{"formula": "rhombohedral YScPd4Sn2", "sg": "R-3m, No. 166", "case": "Al(Sn) center, 1 in 8", "xc": "HSE06", "near-Fermi-level density of states (DOS, window half-width ≈ 0.4 eV) [states/eV per atom]": 0.375}
{"formula": "monoclinic Cd2ZnTe3", "sg": "C2, No. 5", "xc": "HSE06", "average volume per atom [Å³/atom]": 33.1}
{"formula": "BeP2", "sg": "C2/c", "case": "Cl substituting for Be (site 2 of 2), 1 in 8", "xc": "PET-OMat-S (machine-learned potential)", "substitutional energy [eV]": 2.71}
{"formula": "TiPd3", "sg": "I4/mmm", "xc": "r²SCAN+SOC", "near-Fermi-level density of states (DOS, window half-width ≈ 0.4 eV) [states/eV per atom]": 0.575}
{"formula": "ScAsTe", "sg": "P4/nmm", "case": "neutral Sc interstitial, 24-atom cell, from the pure elements", "xc": "vdW-DF3-opt1", "remark": "doubtful: it includes the strain energy of another functional's geometry", "defect formation enthalpy ΔHf [eV]": -0.04}
{"formula": "tetragonal MgBeZn2O4", "sg": "I-42m, No. 121", "case": "(100) surface, 6.6 Å film", "xc": "HSE06", "ionization potential (IP) [eV]": 7.18}
{"formula": "triclinic Mo3FeS4", "sg": "P-1, No. 2", "xc": "r2SCAN", "average volume per atom [Å³/atom]": 17.0, "observed": "volume 16.79 Å³/atom (diffraction)"}
{"formula": "hexagonal Hf2GaN", "sg": "P63/mmc, No. 194", "case": "(10-10) surface, 13.8 Å film", "xc": "rev-vdW-DF2", "near-Fermi-level density of states (DOS, window half-width ≈ 0.2 eV) [states/eV per atom]": 0.501}
{"formula": "orthorhombic Sr3VN3", "sg": "Cmcm, No. 63", "case": "neutral N(i) center, 28-atom cell", "xc": "PBEsol", "remark": "doubtful: differences from other cells or methods may come from unequal k-meshes, smearings or other settings", "maximum spin magnetic moment on a single atom [μB]": 0.303}
{"formula": "orthorhombic Ca2PdCuAl4", "sg": "Amm2, No. 38", "case": "neutral v(Ca) center (next to 10 Al and 3 Pd), 32-atom cell", "xc": "r2SCAN", "near-Fermi-level density of states (DOS, window half-width ≈ 0.4 eV) [states/eV per atom]": 0.381}
{"formula": "monoclinic K2W2O7", "sg": "P21/c, No. 14", "case": "(010) surface, 20.6 Å film", "xc": "HSE06", "EA [eV]": 2.68}
{"formula": "orthorhombic BeCdSe2", "sg": "Pmn21, No. 31", "case": "(100) surface, 11.7 Å film", "xc": "r²SCAN+SOC", "ionization potential (IP) [eV]": 6.02}
{"formula": "Sn3Ge4Si5", "sg": "Pm", "case": "As substituting for Ge (next to 2 Ge and 2 Si), 1 in 8", "xc": "PET-OMat-S (machine-learned potential)", "substitutional energy [eV]": 0.25}
{"formula": "GdPt2Si2", "sg": "P4/nmm", "case": "(100) surface, 4.2 Å film", "xc": "PBEsol", "work function [eV]": 4.34}
{"formula": "trigonal WTiC2", "sg": "P31m, No. 157", "xc": "PBEsol", "near-Fermi-level density of states (DOS, window half-width ≈ 0.4 eV) [states/eV per atom]": 0.462, "modulus of rigidity (Hill average) [GPa]": 83.67, "modulus of elasticity (Hill average) [GPa]": 226.2, "C11 [GPa]": 309.4, "C12 [GPa]": 204.1, "C13 [GPa]": 205.7}
{"formula": "delafossite CuGaO2", "sg": "R-3m, No. 166", "case": "Zr(Cu) center, 7.69% Zr", "xc": "r2SCAN", "remark": "doubtful: the moment doesn't fit the electron count, so bands are partly filled on this k-mesh", "total magnetization of the cell [μB]": 2.527, "maximum spin magnetic moment on a single atom [μB]": 0.579}